Computed values

[LDA] ordered Mg0.5Cd0.5S (space group P3m1, #156): volume = 22.9 Å³/atom
[r2SCAN] full-Heusler Co2ZrGa (space group Fm-3m): lattice constant a = 6.025 Å
[PBE] pseudobrookite magnesium dititanate, (001) face, 14.8 Å thick film: ionization energy = 6.10 eV
[PBEsol] MoAl7 (space group Pm-3, #200): lattice constant a = 5.019 Å
[r2SCAN+rVV10] ordered Ge0.25Si1.75C (space group P3m1, #156), neutral missing silicon atom (site 6 of 7), pure-element reservoirs, 36-atom supercell (remark: doubtful: it includes the strain energy of another functional's geometry): formation energy = -2.14 eV
[PBE] VTaC (space group P3m1, #156): elastic Debye temperature = 481.6 K
[AM05] CrPdSb2, thin film exposing the (10-10) face, ~7 Å thick, outermost Sb replaced by P: net magnetic moment = 0.66 μB/atom
[LDA] orthorhombic nickel monogermanide (space group Pnma, #62), (100) face, 8.1 Å thick film: work function = 4.87 eV
[LDA] CdI2-type hafnium(IV) sulfide, nanosheet, 1 monolayer: electron affinity = 5.40 eV
[PBEsol] ordered Hf0.25Ti0.25Zr0.5O2 (space group C222, #21), antimony atom occupying a zirconium lattice site, 1 in every 6 substituted: calculated widest gap near the Fermi level = 2.430 eV, calculated gap between filled and empty levels = 0.071 eV
[r2SCAN] indium trifluoride (space group R-3c, #167): mean electronic relative permittivity = 2.225, long-wavelength refractive index (mean over directions) = 1.492, birefringence (extraordinary less ordinary index) = 0.016; vs measured: refractive index = 1.453 (at 589 nm, only one index listed)
[optB88-vdW] Ag3In (space group I4/mmm, #139), (100) face, 8.4 Å thick film: work function = 4.22 eV
[PBEsol] ordered Ca0.5Sr0.5F2 (space group R-3m, #166), (11-20) face, 7.9 Å thick film: electron affinity = 0.94 eV
[GLLB-SC] Zn2MgS2Se (space group P3m1, #156): calculated widest gap near the Fermi level = 3.256 eV, calculated gap between filled and empty levels = 3.256 eV
[PBEsol] rhombohedral cadmium metatitanate: lattice constant a = 5.242 Å, lattice constant c = 14.85 Å; vs measured: a = 5.234, c = 14.822 Å (ilmenite, powder)
[PBEsol] zircon-type scandium(III) phosphate (space group I4_1/amd, #141): calculated band gap = 4.74 eV; vs measured: optical gap = 7.5 eV (powder, exciton peak in VUV luminescence excitation spectrum)
[r2SCAN] ordered Sn0.5Ge0.5Bi2Se4, nanosheet (remark: doubtful): ionization energy = 5.74 eV
[PBE] mercury(II) telluride (space group F-43m, #216), (110) face, 4.6 Å thick film (remark: doubtful: it includes the strain energy of another functional's geometry): surface energy = 0.06 J/m2
[PBE] Ni3Pt2 (space group C2/m, #12), (100) face, 3.7 Å thick film: net magnetic moment = 0.68 μB/atom
[PW91] ordered Cd0.5Hg0.5S0.5Te0.5 (space group P3m1, #156), (11-20) face, 8.7 Å thick film: ionization energy = 5.39 eV
[SevenNet-l3i5 (machine-learned potential)] ordered Sr0.5Ca0.5TiO3 (space group I-42m, #121), neutral titanium-on-calcium antisite defect, pure-element reservoirs, 40-atom supercell: formation energy = 2.57 eV
[PBE] fcc gold, (001) face, 4.2 Å thick film: surface energy = 0.92 J/m2; vs measured: Au (fcc, Fm-3m): mean surface energy = 1.4 J/m²
[WC] tetragonal lanthanum orthoniobate, neutral missing oxygen atom, pure-element reservoirs, 24-atom supercell: formation energy = 6.27 eV
[LDA] SnSTe (space group P3m1), neutral H interstitial, 24-atom cell: density of states within about 0.4 eV of the Fermi level = 0.400 states/eV per atom
[PBE+D4] cuprite-type argentous oxide, (111) face, 10.9 Å thick film: electron affinity = 4.66 eV
[HSE06@PBE] AlAuSe2 (space group Pmn2_1, #31), nanosheet, layer count 3 (remark: doubtful): electron affinity = 4.41 eV
[HSE06@PBE] rutile magnesium difluoride (space group P4_2/mnm, #136): calculated band gap = 9.37 eV; vs measured: band gap = 12.2 eV
[Buckingham (force field)] rutile titanium(IV) oxide, (100) face, 13.8 Å thick film: surface energy = 2.10 J/m2; vs measured: TiO2 (rutile, P42/mnm): mean surface energy = 2.2 J/m² (calorimetry)
[optB88-vdW] AlCuAg (space group P3m1, #156), neutral missing aluminum atom, pure-element reservoirs, 27-atom supercell: formation energy = 0.98 eV
[r2SCAN] LaSr3Si8 (space group R32, #155) (remark: doubtful): density of states within about 0.4 eV of the Fermi level = 0.329 states/eV per atom
[LDA] thortveitite (scandium pyrosilicate), (110) face, 5.0 Å thick film: surface energy = 1.25 J/m2
[PW91] indium monophosphide, thin film exposing the (110) face, roughly 8 angstroms thick: electron affinity = 3.97 eV